| Crystal | Symmetry | System | Theory | Volume [Å³ per atom] | experiment |
|---|---|---|---|---|---|
| ZrTaBSn | P3m1 | - | r2SCAN meta-GGA | 18 | - |
| Nb5Al3C | P63/mcm | - | DFT (PBEsol) | 15 | - |
| Ba2CdSeO6 | Fm-3m | - | PBEsol+D3(BJ) | 13 | - |
| Ni2MnSb | P42/mmc | - | PET-OMat-S (machine-learned potential) | 14 | Ni2MnSb (Fm-3m): volume = 13.50 Å³/atom (diffraction) |
| SrCaNI | P-3m1 | - | DFT (PBEsol) | 24 | - |
| Ag3AsS4 | Pmn21 | at 0.5 GPa | HSE06 hybrid DFT | 23 | Ag3AsS4 (Pmn21) at ambient pressure: volume = 22.33 Å³/atom (diffraction) |
| Ni5Cu3 | Cmmm | - | DFT (PBEsol) | 11 | - |
| NaCl-type ScSb | - | - | DFT-LDA | 24 | volume = 25.05 Å³/atom (diffraction) |
| ReTiSe4 | Cmmm | - | r2SCAN meta-GGA | 22 | - |
| Ag4Cu2Sn2SOTe6 | Cm | - | DFT (PBEsol) | 26 | - |
| Ti2FeN | P63/mmc | - | PET-OMat-S (machine-learned potential) | 12 | - |
| V2Pd3 | I4/mmm | -3% uniaxial strain along [110] | r2SCAN meta-GGA | 14 | - |